Simulation summary

We ran r2SCAN+U on LiMoO2 (R-3m) and found that its shear modulus G is 36.5 GPa, its Young's modulus (Y) is 97.8 GPa, its Poisson ratio is 0.34, its mass per unit volume is 5.51 g/cc, its bulk modulus B is 101 GPa and its Ranganathan–Ostoja-Starzewski anisotropy index is 1.8.

When Sn6PtBa2 (P-3m1) is calculated with DFT (r2SCAN), the shear modulus G is 21.4 GPa, the Young's modulus (Y) is 52.9 GPa, the Poisson ratio is 0.23, the mass per unit volume is 7.46 g/cc, the bulk modulus B is 30.6 GPa and the Ranganathan–Ostoja-Starzewski anisotropy index is 0.46.

When In3Ca7N2 (Cmmm) is calculated with DFT (r2SCAN), the shear modulus G is 33.8 GPa, the Young's modulus (Y) is 82.2 GPa, the Poisson ratio is 0.22, the mass per unit volume is 3.68 g/cc, the bulk modulus B is 47.8 GPa and the Ranganathan–Ostoja-Starzewski anisotropy index is 0.59.

We ran DFT (r2SCAN) on coesite (SiO2) (C2/c) and found that its shear modulus G is 62.5 GPa, its Young's modulus (Y) is 156 GPa, its Poisson ratio is 0.25, its mass per unit volume is 2.90 g/cc, its bulk modulus B is 101 GPa and its Ranganathan–Ostoja-Starzewski anisotropy index is 0.75. As measured, it has a shear modulus of 60.2 GPa (polycrystal), a Young's modulus of 157.06 GPa (coesite, 298 K, isotropic aggregate average from single-crystal elastic constants), a Poisson's ratio of 0.271 (coesite, single crystal, 298 K, Hill average from single-crystal constants, Brillouin scattering), a density of 2270 kg/m³ (α tridymite) and a bulk modulus of 101 GPa (coesite).

We ran r2SCAN+U on V3MgO7 (Pnma) and found that its shear modulus G is 40.4 GPa, its Young's modulus (Y) is 104 GPa, its Poisson ratio is 0.28, its mass per unit volume is 3.65 g/cc, its bulk modulus B is 75.7 GPa and its Ranganathan–Ostoja-Starzewski anisotropy index is 1.6.

When Fe3Co (Cmcm) is calculated with DFT (r2SCAN), the shear modulus G is 103 GPa, the Young's modulus (Y) is 264 GPa, the Poisson ratio is 0.28, the mass per unit volume is 8.21 g/cc, the bulk modulus B is 200 GPa and the Ranganathan–Ostoja-Starzewski anisotropy index is 0.44.

We ran DFT (r2SCAN) on AlZnRh2 (P4/mmm) and found that its shear modulus G is 105 GPa, its Young's modulus (Y) is 270 GPa, its Poisson ratio is 0.28, its mass per unit volume is 9.37 g/cc, its bulk modulus B is 207 GPa and its Ranganathan–Ostoja-Starzewski anisotropy index is 0.10.

When CdLi2SiO4 (Pnma) is calculated with DFT (r2SCAN), the shear modulus G is 42.6 GPa, the Young's modulus (Y) is 110 GPa, the Poisson ratio is 0.29, the mass per unit volume is 4.11 g/cc, the bulk modulus B is 82.5 GPa and the Ranganathan–Ostoja-Starzewski anisotropy index is 0.45.

When Sc4C2F3 (P-3m1) is calculated with r2SCAN+rVV10, the shear modulus G is 45.3 GPa, the Young's modulus (Y) is 113 GPa, the Poisson ratio is 0.25, the mass per unit volume is 3.74 g/cc, the bulk modulus B is 60.7 GPa and the Ranganathan–Ostoja-Starzewski anisotropy index is 4.2.

When Na2Cu(SO4)2·2H2O (P21/c) is calculated with DFT (r2SCAN), the shear modulus G is 25.6 GPa, the Young's modulus (Y) is 64.6 GPa, the Poisson ratio is 0.26, the mass per unit volume is 2.94 g/cc, the bulk modulus B is 44.9 GPa and the Ranganathan–Ostoja-Starzewski anisotropy index is 0.26. Experiment gives it a density of 2.95 g/cm³ (kroehnkite, calculated from X-ray cell).

We ran DFT (r2SCAN) on Ga3Rh4Sc (R-3m) and found that its shear modulus G is 81.1 GPa, its Young's modulus (Y) is 214 GPa, its Poisson ratio is 0.32, its mass per unit volume is 9.77 g/cc, its bulk modulus B is 195 GPa and its Ranganathan–Ostoja-Starzewski anisotropy index is 0.05.

We ran DFT (r2SCAN) on MgIr5Ga4 (P4/mmm) and found that its shear modulus G is 96.2 GPa, its Young's modulus (Y) is 252 GPa, its Poisson ratio is 0.31, its mass per unit volume is 15 g/cc, its bulk modulus B is 222 GPa and its Ranganathan–Ostoja-Starzewski anisotropy index is 0.03.

When B2 ZnHo is calculated with DFT (r2SCAN), the shear modulus G is 36.9 GPa, the Young's modulus (Y) is 93.9 GPa, the Poisson ratio is 0.27, the mass per unit volume is 8.72 g/cc, the bulk modulus B is 68.6 GPa and the Ranganathan–Ostoja-Starzewski anisotropy index is 0.68.

When Sc3HfSi8 (Pmm2) is calculated with DFT (r2SCAN), the shear modulus G is 82.2 GPa, the Young's modulus (Y) is 194 GPa, the Poisson ratio is 0.18, the mass per unit volume is 4.47 g/cc, the bulk modulus B is 96.0 GPa and the Ranganathan–Ostoja-Starzewski anisotropy index is 0.89.

We ran DFT (r2SCAN) on GaNiRh2 (P4/mmm) and found that its shear modulus G is 94.8 GPa, its Young's modulus (Y) is 249 GPa, its Poisson ratio is 0.31, its mass per unit volume is 10.7 g/cc, its bulk modulus B is 219 GPa and its Ranganathan–Ostoja-Starzewski anisotropy index is 0.49.

We ran r2SCAN+U on VSO4F (P-1) and found that its shear modulus G is 38.2 GPa, its Young's modulus (Y) is 94.0 GPa, its Poisson ratio is 0.23, its mass per unit volume is 3.24 g/cc, its bulk modulus B is 54.7 GPa and its Ranganathan–Ostoja-Starzewski anisotropy index is 2.0.